DFT results

r2SCAN+rVV10 predicts that hexagonal AlHf₄N₃ (aluminum hafnium nitride) in P6₃/mmc has a bulk modulus of 209 GPa.

r²SCAN gives hexagonal N₂Sc₃Si in P6₃/mmc a bulk modulus of 153 GPa.

r2SCAN+U gives tetragonal Sr₄CuFe₃O₁₂ (strontium copper iron oxide) in P4/mmm a volume of 11.3 Å³ per atom.

r²SCAN gives hexagonal Hf₃N₂ (hafnium nitride) in P6₃mc a shear modulus of 121 GPa and a Young's modulus of 305 GPa.

In the lab, CaSnO3 (Pnma) shows a shear modulus of 88 GPa (powder, ultrasonic interferometry). r2SCAN+rVV10 predicts that CaSnO3 in Pnma has a shear modulus of 90 GPa and a Young's modulus of 229 GPa.

HSE06+D3 gives monoclinic AsO₅₆Se₇Te₁₆ in Cm a density of 4.95 g/cm³ and an energy above competing phases of 46 meV/atom.

r2SCAN+rVV10 predicts that tetragonal Al₂GeTe in I-42d has a share of the equilibrium shape on {001} of 0.0 %.

r²SCAN gives trigonal GdAl₂Si₂ (gadolinium aluminum silicide) in P-3m1 a theoretical band gap of 0.00 eV.

r²SCAN gives hexagonal Er-Mn-Ir compound Er₂MnIr₃ in P6₃/mmc (remark: 4f levels left out) a theoretical band gap of 0.00 eV.

r2SCAN+rVV10 gives triclinic RbSb₂Se₄ in P-1 a volume of 30.1 Å³ per atom.

r²SCAN predicts that a silicon interstitial defect in triclinic Hf₁₁N₁₂ (hafnium nitride) in P-1 (remark: with the framework broken) has a binding energy of one added Si atom of -3.95 eV.

HSE06, as a correction to r2SCAN+rVV10 gives a (110) slab of monoclinic AsNa₂SSe₂ in C2/m (remark: the crystal distorts in a learned potential) an ionisation energy by HSE06 of 5.64 eV and an electron affinity by HSE06 of 3.57 eV.